Simulation summary

Task: estimate the DD-r²SCANH with spin-orbit coupling result for tetragonal tungstic oxide (P4/ncc).
Answer: calculated band gap 2.71 eV
As measured, WO3 (phase not stated) has a band gap of 2.6 eV (direct).

Q: What does PBEsol give for tetragonal Sc₂AlSi₂ (P4/mbm)?
A: The calculated band gap is 0.00 eV.

Q: What does r²SCAN+rVV10 give for monoclinic SnIr₂Te₂Se (P2₁)?
A: The calculated band gap is 0.31 eV.

Task: estimate the B3LYP result for triclinic LiCd₁₁Zn₁₁BO₂₄ (P1).
Answer: calculated band gap 2.08 eV

Q: What does HSE06 give for monoclinic NbS₂I₂ (C2/m)?
A: The calculated band gap is 2.19 eV.

Q: What does HSE06 give for monoclinic GaRhO₃ (C2/m)?
A: The calculated band gap is 3.04 eV.

Q: What does HSE06 give for monoclinic TlBa₂F₇ (P2₁/c)?
A: The calculated band gap is 5.66 eV.

Q: What does HSE06 give for Ra2PO2N2H (P212121)?
A: The calculated band gap is 4.12 eV.

Task: estimate the HSE06 result for ZnHf4S8 (F-43m).
Answer: calculated band gap 0.00 eV

Task: estimate the HSE06 result for monoclinic Ba₄Sr₄Y₄Al₃SiO₁₇N₂F (Cm).
Answer: calculated band gap 3.86 eV

Q: What does HSE06 give for monoclinic Bi₂MoO₆ (P2₁)?
A: The calculated band gap is 3.16 eV.
When Bi2MoO6 (orthorhombic gamma (Aurivillius), Pca21) is measured, the band gap is 2.64 eV (powder, UV-visible diffuse reflectance).

Q: What does HSE06 give for Be2CO4 (R-3)?
A: The calculated band gap is 9.32 eV.

Task: estimate the HSE06 result for Ba4AsSe3 (I4/mmm).
Answer: calculated band gap 0.00 eV

Q: What does r²SCAN give for rhombohedral Mg₃SnMo₆O₁₆ (R3̄m)?
A: The calculated band gap is 1.30 eV.

Q: What does r²SCANh give for triclinic Cu₁₆B₁₅AsSe₁₆S₁₆ (P1)?
A: The calculated band gap is 1.45 eV.

Task: estimate the HSE06 result for monoclinic GeTeO₅ (P2₁/c).
Answer: calculated band gap 2.44 eV

Task: estimate the HSE06 result for cubic Sc₂RhIn (Fm3̄m).
Answer: calculated band gap 0.00 eV

Q: What does r²SCAN+rVV10 give for orthorhombic SrPb₂Bi₂ (Cmcm)?
A: The calculated band gap is 0.00 eV.

Task: estimate the HSE06 result for epsilon-Bi2O3 (Pccn).
Answer: calculated band gap 3.28 eV
Measurements on Bi2O3 (phase not stated) find a band gap of 2.8 eV (n-type electrode).

Task: estimate the HSE06 result for tetragonal CdIn₂GeP₄ (I4̄2m).
Answer: calculated band gap 1.58 eV

Q: What does DD-RSH-CAM with spin-orbit coupling give for RbAgZrSeS2 (P21/m)?
A: The calculated band gap is 1.54 eV.

Q: What does HSE06 give for monoclinic MoZn₃In₈Sn₄Sb₁₅Se (Cm)?
A: The calculated band gap is 0.22 eV.

Task: estimate the r²SCAN result for orthorhombic Hg₃Pb (Cmcm).
Answer: calculated band gap 0.00 eV

Task: estimate the HSE06 result for Li2HfO3 (C2/m).
Answer: calculated band gap 6.25 eV

Task: estimate the r²SCAN result for cubic V₈C₇ (P4₃32).
Answer: calculated band gap 0.00 eV
Experiment gives V8C7 (phase not stated) a band gap of 0 eV (metallic, no gap).

Q: What does HSE06 give for monoclinic Li₂FeO₂ (C2/m)?
A: The calculated band gap is 2.93 eV.

Q: What does HSE06 give for triclinic Hf₃TiGe₇TcF₃₂ (P1)?
A: The calculated band gap is 2.86 eV.

Task: estimate the r²SCAN+rVV10 result for orthorhombic RbAl₇O₂N₆ (Cmc2₁).
Answer: calculated band gap 4.07 eV

Task: estimate the HSE06 result for trigonal CaSi₄O₉ (P321).
Answer: calculated band gap 6.65 eV

Q: What does r²SCAN+D3 give for tetragonal HfTe (P4/nmm)?
A: The calculated band gap is 0.00 eV.

Task: estimate the r²SCAN+rVV10 result for monoclinic Hg₃CdIn₃Ga₃Sn₄P₁₄ (C2).
Answer: calculated band gap 0.78 eV

Q: What does HSE06 give for monoclinic Ni₇AuGa₁₆S₃₂ (C2/m)?
A: The calculated band gap is 1.17 eV.